1. Si6TaTi2 in C222: MACE-MPA-0 (machine-learned potential) (remark: without LO-TO splitting) ω_max(Γ) 397 1/cm
2. rock-salt PbTe in Fm-3m: GW (G₀W₀@PBE) calculated energy gap 1.09 eV [experiment: band gap 0.31 eV (direct)]
3. stannite Cu2GeHgS4, +2.25% biaxial strain in the (001) plane, other dimensions held: PBEsol min. optical phonon freq. at Γ (imag. as negative) 47.09 1/cm
4. CdHgSTe in P3m1, -1.2% uniaxial strain along [0001]: Stillinger-Weber (force field) mean atomic volume 28.9 Å³ per atom
5. Ta2VC3 in Immm, -2.4% biaxial strain in the (001) plane: r2SCAN mean atomic volume 10.2 Å³ per atom
6. AgCrSeTe in R3m, at 2 GPa: RPBE calculated energy gap 0.00 eV
7. CdCo6Ge6 in P6/mmm: MACE-MPA-0 (machine-learned potential) elastic tensor component C44 34.58 GPa, Poisson's ratio ν_H in the Hill approximation 0.336, longitudinal wave velocity of the polycrystalline aggregate 5.247 km s⁻¹, shear sound speed (polycrystalline) 2.608 km s⁻¹, θ_D from elastic constants 366.5 K
8. Cd3Na2Te4 in P-43m: PBEsol incompressibility 29 GPa
9. Ag3O4V in I-42m: r2SCAN ΔH_f -1.23 eV atom⁻¹
10. Mo2NbReSe8 in Imm2: GFN1-xTB (tight binding) (remark: doubtful: it relaxed to a cell whose proportions differ from the given one's by over 8%) mean atomic volume 18.6 Å³ per atom
11. Sn2S3Se in Cm, Cm order with 33% unlike pairs: PBE+D3(BJ) ΔH_f -0.48 eV atom⁻¹
12. cubic SrTiO3 in Pm-3m, +2.4% uniaxial strain along [110], other dimensions held: PBEsol (remark: without LO-TO splitting) ω_max(Γ) 519 1/cm [experiment: unstrained SrTiO3 (cubic perovskite, Pm-3m): highest zone-centre phonon 544 cm⁻¹ (single crystal, 300 K, infrared ellipsometry)]
13. CaO6SrTi2 in P4/mmm: PBE electron effective mass 0.57 m_e
14. CHfN2Ti2 in Imm2, +1% uniaxial strain along [100]: PBEsol mean atomic volume 10.3 Å³ per atom
15. Cl2Co, 2D sheet: r2SCAN lattice constant a 3.537 Å, ⟨d_NN⟩ 2.434 Å, thickness between the outermost atoms 2.649 Å
16. CoNa6O4 in P42/nmc: PBE+U lattice constant a 7.481 Å, c-axis lattice parameter 5.490 Å